Computed values

Within DFT (PBE), TaNbO5 (space group Pmc2_1, No. 26) (uniaxially strained by +0.75% along [010]) is found to have a calculated bandgap energy of 2.69 eV.
Within DFT (PBEsol), In2Ga2SSe3 (space group P3m1, No. 156) ((0001)-plane biaxial strain: +1%) is found to have a calculated bandgap energy of 0.43 eV.
Within DFT (PBEsol), an ultrathin sheet of In2SeS is found to have a calculated bandgap energy of 1.75 eV.
rhombohedral Sb (1 GPa) was studied in LDA+SOC, where its calculated bandgap energy equals 0.00 eV. In experiments on Sb (amorphous) at ambient pressure, the band gap is 0.1 eV.
Within RPBE+D3(BJ), Ga4SeS3 (space group P3m1, No. 156) ((0001)-plane biaxial strain: -2.4%) is found to have a calculated bandgap energy of 1.71 eV.
Within r2SCAN meta-GGA, VS2 (space group P-3m1, No. 164) is found to have a calculated bandgap energy of 0.00 eV.
Within r2SCAN+rVV10, Ga2AlSbAs2 (space group Pm, No. 6) is found to have a calculated bandgap energy of 0.66 eV.
TaWN2 (space group P3m1, No. 156) (uniaxially strained by +2% along [0001]) was studied in SCAN, where its calculated bandgap energy equals 0.00 eV.
Within DFT (PBEsol), SnSi4Ge5 (space group R3m, No. 160) ((0001)-plane biaxial strain: -2%) is found to have a calculated bandgap energy of 0.00 eV.
Within HSE06@PBE, YInGeSiO7 (space group P1, No. 1) ((001)-plane biaxial strain: +2%) is found to have a calculated bandgap energy of 4.67 eV.
Within WC, CuSeS (space group Pca21) (+2% biaxial strain in the (001) plane) is found to have a calculated bandgap energy of 0.00 eV. When unstrained CuSeS (phase not stated) is measured, the band gap is 0 eV (a metal, no gap).
Ta2NbSi6 (space group C222, No. 21) ((001)-plane biaxial strain: -1.5%) was studied in SCAN, where its calculated bandgap energy equals 0.00 eV.
BaSrHf2O6 (space group Fm-3m, No. 225) ((001)-plane biaxial strain: -1.2%) was studied in WC, where its calculated bandgap energy equals 3.52 eV.
Within HSE06@PBE, MgCdZn2Se4 (space group P3m1) is found to have a calculated bandgap energy of 1.97 eV.
t-HfO2 (+3% biaxial strain parallel to (001), zero out-of-plane strain) was studied in DFT-LDA, where its calculated bandgap energy equals 4.14 eV. Experimentally, unstrained HfO2 (monoclinic, P21/c) has a band gap of 5.31 eV (powder, 300 K, diffuse reflectance).
PbTiO3 (space group P6_3/mmc, No. 194) (cell parameters taken from BaTiO3) was studied in HSE06 hybrid DFT, where its calculated bandgap energy equals 3.19 eV.
Within r2SCAN+rVV10, D022 VAl3 (space group I4/mmm, No. 139) ((001)-plane biaxial strain: +2.4%) is found to have a calculated bandgap energy of 0.00 eV.
Within DFT (PBE), Mn2AlB2 MAB phase (uniaxially strained by -2.4% along [100]) is found to have a calculated bandgap energy of 0.00 eV. When unstrained Mn2AlB2 (Cmmm) is measured, the band gap is 0 eV (metallic, no gap).
Within HSE06@PBE, BiTaO4 (space group Cmmm) is found to have a calculated bandgap energy of 3.13 eV. Measurements on BiTaO4 (phase not stated) find a band gap of 2.7 eV.
Within DFT (PBEsol), LaLuAl2O6 (space group P-3m1, No. 164) (12 GPa) is found to have a calculated bandgap energy of 3.49 eV.
SnCd2SeTe2 (space group P3m1) was studied in rev-vdW-DF2, where its calculated bandgap energy equals 0.00 eV.
Al3GaSb4 (space group P-43m) (on the lattice of Al3GaBi4) was studied in PW91, where its calculated bandgap energy equals 0.30 eV.
Within rSCAN, Ru ((0001)-plane biaxial strain: +2.25%) is found to have a calculated bandgap energy of 0.00 eV. In experiments on unstrained Ru (P63/mmc), the band gap is 0 eV (a metal, no gap).
SrCdO2 (space group R-3m, No. 166) was studied in HSE06@PBE, where its calculated bandgap energy equals 3.35 eV.
Within HSE06 hybrid DFT, rock salt CaS (space group Fm-3m, No. 225) is found to have a calculated bandgap energy of 3.46 eV. In experiments on CaS (Fm-3m), the band gap is 4.41 eV.
Within HSE06 hybrid DFT, InAl2P3 (space group P3m1, No. 156) ((0001)-plane biaxial strain: -3.6%) is found to have a calculated bandgap energy of 1.49 eV.
Within HSE06@PBE, an ultrathin sheet of Hf3SeS5 is found to have a calculated bandgap energy of 1.94 eV.
NbMoSe4 (space group P-6m2, No. 187) (-3.6% biaxial strain parallel to (0001), zero out-of-plane strain) was studied in r2SCAN+rVV10, where its calculated bandgap energy equals 0.00 eV.
AsCl3 (space group P212121) (-3% uniaxial strain along [001]) was studied in rVV10, where its calculated bandgap energy equals 3.64 eV.
In3P2As (space group P3m1) was studied in HSE06 hybrid DFT, where its calculated bandgap energy equals 0.80 eV.
Within DFT (PBEsol), LaTiNO2 (space group Pmma, No. 51) is found to have a calculated bandgap energy of 0.73 eV.
Within HSE06@PBE, Li2TaNbO6 (space group R-3, No. 148) is found to have a calculated bandgap energy of 4.91 eV.